DFT results

Task: estimate the r²SCAN result for skutterudite NiSb$_3$ (remark: without LO-TO splitting).
Answer: top zone-centre optical mode 219 cm-1

Q: What does PET-OMat-S (machine-learned potential) give for hexagonal CdZnSe$_2$ (space group P6$_3$mc, hexagonal) (+3% biaxial strain in the (0001) plane, other dimensions held) (remark: without LO-TO splitting)?
A: The top zone-centre optical mode is 208 cm-1.

Task: estimate the SevenNet-0 (machine-learned potential) result for trigonal Au$_2$ScGaS$_4$ (space group P$\bar{3}$m1, trigonal) (remark: without LO-TO splitting).
Answer: top zone-centre optical mode 358 cm-1

Task: estimate the PBEsol result for InGaAlAs3 (space group P3m1) (on the lattice of InGaAlP3) (remark: without LO-TO splitting).
Answer: top zone-centre optical mode 400 cm-1

Q: What does PBE give for TlCl (space group Fm-3m) (+2.25% uniaxial strain along [001]) (remark: without LO-TO splitting)?
A: The top zone-centre optical mode is 64 cm-1.
Experimentally, unstrained TlCl (Pm-3m) has a zone-centre TO phonon of 63.71 cm⁻¹.

Q: What does PBEsol give for W3Re (space group P4/mmm) (remark: without LO-TO splitting)?
A: The top zone-centre optical mode is 219 cm-1.

Q: What does GFN1-xTB (tight binding) give for trigonal Zr$_2$SSe$_3$ (space group P3m1, trigonal) (remark: doubtful: it relaxed to a cell whose proportions differ from the given one's by over 8%; without LO-TO splitting)?
A: The top zone-centre optical mode is 283 cm-1.

Q: What does MACE-MPA-0+D3(BJ) (machine-learned potential) give for Cs2TaNbO6 (space group P4/mmm) (remark: without LO-TO splitting)?
A: The top zone-centre optical mode is 686 cm-1.

Task: estimate the Tersoff (force field) result for wurtzite SiGe (remark: without LO-TO splitting).
Answer: top zone-centre optical mode 447 cm-1
In the lab, Si0.5Ge0.5 (diamond-type random alloy, Fd-3m) shows a highest zone-centre phonon of 490 cm⁻¹ (film, 300 K, Raman scattering).

Q: What does MACE-MPA-0 (machine-learned potential) give for Fe7Co (space group P-6m2) (remark: without LO-TO splitting)?
A: The top zone-centre optical mode is 155 cm-1.

Task: estimate the EAM (force field) result for ZrTa2 (space group I4/mmm) (+3% uniaxial strain along [001], other dimensions held) (remark: without LO-TO splitting).
Answer: top zone-centre optical mode 170 cm-1

Q: What does PBEsol give for tetragonal HfZrO$_4$ (space group P$\bar{4}$m2, tetragonal) (-1.6% biaxial strain in the (110) plane) (remark: without LO-TO splitting)?
A: The top zone-centre optical mode is 680 cm-1.

Q: What does LDA give for a two-dimensional crystal of HgI$_2$ (remark: without LO-TO splitting)?
A: The top zone-centre optical mode is 142 cm-1.

Q: What does MACE-MPA-0 (machine-learned potential) give for trigonal GaAl$_2$P$_2$N (space group P3m1, trigonal) (remark: without LO-TO splitting)?
A: The top zone-centre optical mode is 650 cm-1.

Task: estimate the PBE+D3(BJ) result for rhombohedral AsSbSTe$_2$ (space group R3m, rhombohedral) (remark: without LO-TO splitting).
Answer: top zone-centre optical mode 213 cm-1

Task: estimate the r²SCAN result for cubic SrB$_6$ (space group Pm$\bar{3}$m, cubic) (-2.4% uniaxial strain along [110]) (remark: without LO-TO splitting).
Answer: top zone-centre optical mode 1227 cm-1

Task: estimate the SevenNet-l3i5 (machine-learned potential) result for PbAl2ZrO6 (space group R32) (remark: without LO-TO splitting).
Answer: top zone-centre optical mode 740 cm-1

Task: estimate the PET-MAD-S 1.6 (machine-learned potential) result for double perovskite Cs$_2$NaYF$_6$ (remark: without LO-TO splitting).
Answer: top zone-centre optical mode 464 cm-1
In experiments on it, the highest zone-centre phonon is 468 cm⁻¹.

Q: What does PBE give for rhombohedral Na$_2$ClBr (space group R$\bar{3}$m, rhombohedral) (+1% biaxial strain in the (10-10) plane) (remark: without LO-TO splitting)?
A: The top zone-centre optical mode is 195 cm-1.

Task: estimate the rigid-ion Morse (force field) result for MgZnO2 (space group R-3m) (+2.4% biaxial strain in the (0001) plane) (remark: without LO-TO splitting).
Answer: top zone-centre optical mode 682 cm-1

Q: What does PBE give for trigonal HgMg$_3$S$_4$ (space group P3m1, trigonal) (remark: without LO-TO splitting)?
A: The top zone-centre optical mode is 371 cm-1.

Q: What does LDA give for tetragonal Cs$_2$TiBrI$_5$ (space group I4mm, tetragonal) (remark: without LO-TO splitting)?
A: The top zone-centre optical mode is 241 cm-1.

Task: estimate the PBE result for wurtzite CdS (space group P6$_3$mc, hexagonal) (remark: without LO-TO splitting).
Answer: top zone-centre optical mode 280 cm-1
As measured, CdS (F-43m) has a highest zone-centre phonon of 246 cm⁻¹ (film, 4.1 nm, 100 K, in situ resonant Raman).

Q: What does PBE give for a sheet of InTe (remark: without LO-TO splitting)?
A: The top zone-centre optical mode is 194 cm-1.